Mg2Sn3Se5S3 (P213) by r2SCAN+rVV10 -> cell volume per atom 24.1 Å^3/atom
Zr₈O₃N₉ (#148) by r2SCAN -> cell volume per atom 13.1 Å^3/atom
Re₃OsAl₄Si₄ (#99) by r2SCAN -> cell volume per atom 13.5 Å^3/atom
Co5Ir4 (Cmcm) by r2SCAN -> cell volume per atom 12.5 Å^3/atom
(NH₄)₆Tl₃Mg₈OsF₂₇ (#148) by HSE06 -> cell volume per atom 9.0 Å^3/atom
cupric oxide (#131) by r2SCAN+U+rVV10 -> cell volume per atom 10.7 Å^3/atom [measured: CuO (C2/c): volume = 10.13 Å³/atom (diffraction)]
BaHgTe₂ (#205) by r2SCAN+rVV10 -> cell volume per atom 39.2 Å^3/atom
Zn2TeS (I-42d) by r2SCAN+rVV10 -> cell volume per atom 23.4 Å^3/atom
AgCu₅Pt₆O₁₂ (#10) by r2SCAN -> cell volume per atom 12.1 Å^3/atom
Sr₇CuBi₂ (#36) by r2SCAN+rVV10 -> cell volume per atom 40.7 Å^3/atom
germanium selenide (#62) by r2SCAN+rVV10 -> cell volume per atom 23.8 Å^3/atom
Ba₅Zr₄O₁₂ (#139) by PBEsol -> cell volume per atom 15.8 Å^3/atom
La₂SbF₃ (#164) by r2SCAN+rVV10 -> cell volume per atom 19.2 Å^3/atom
ε1-copper germanide (#59) by HSE06 -> cell volume per atom 12.8 Å^3/atom
silicon ditelluride (#14) by r2SCAN+rVV10 -> cell volume per atom 35.9 Å^3/atom
yttrium molybdate (#60) by r2SCAN -> cell volume per atom 17.1 Å^3/atom [measured: Y2Mo3O12 (P-421m): volume = 16.54 Å³/atom (293 K, diffraction)]